compound & space group & experimental value & method & result \\
\hline
Cd$_2$SeS & P3m1 & Cd2SeS (alloy, P63mc): refractive index 2.35 (film, transmission) & r²SCAN & refractive indices for light polarised (across c) 2.423; refractive indices for light polarised (along c) 2.434 \\
tungsten diselenide (WSe$_2$) & P-6m2 & WSe2 (P63/mmc): refractive index 3.99 (at 1550 nm, in the basal plane, spectroscopic ellipsometry), refractive index 4.5 (at 589 nm, only one index listed) & r2SCAN and r2SCAN+rVV10 & refractive indices for light polarised (across c) 3.790; refractive indices for light polarised (along c) 2.469 \\
CaMgP2Se6 & R3 & - & r2SCAN and r2SCAN+rVV10 & refractive indices for light polarised (across c) 2.510; refractive indices for light polarised (along c) 2.137 \\
magnesium metavanadate (MgV$_2$O$_6$) & Amm2 & - & r²SCAN & refractive indices for light polarised (along a) 2.118; refractive indices for light polarised (along b) 1.646; refractive indices for light polarised (along c) 1.717 \\
potassium monophosphide (KP) & P2$_1$2$_1$2$_1$ & - & r2SCAN and r2SCAN+rVV10 & refractive indices for light polarised (along a) 2.798; refractive indices for light polarised (along b) 2.162; refractive indices for light polarised (along c) 2.151 \\
C$_4$H$_{12}$AgNS$_5$ & Cc & - & r2SCAN and r2SCAN+rVV10 & refractive indices for light polarised (at θ = 66° from z and φ = 0° from x) 1.756; refractive indices for light polarised (along b) 1.812; refractive indices for light polarised (at θ = 24° from z and φ = 180° from x) 2.028 \\
Rb2Be2Si2O7 & Pnn2 & - & r²SCAN & refractive indices for light polarised (along a) 1.555; refractive indices for light polarised (along b) 1.538; refractive indices for light polarised (along c) 1.555 \\
potassium mercury tin selenide (K$_2$HgSnSe$_4$) & I-42m & - & r2SCAN and r2SCAN+rVV10 & refractive indices for light polarised (across c) 2.268; refractive indices for light polarised (along c) 2.748 \\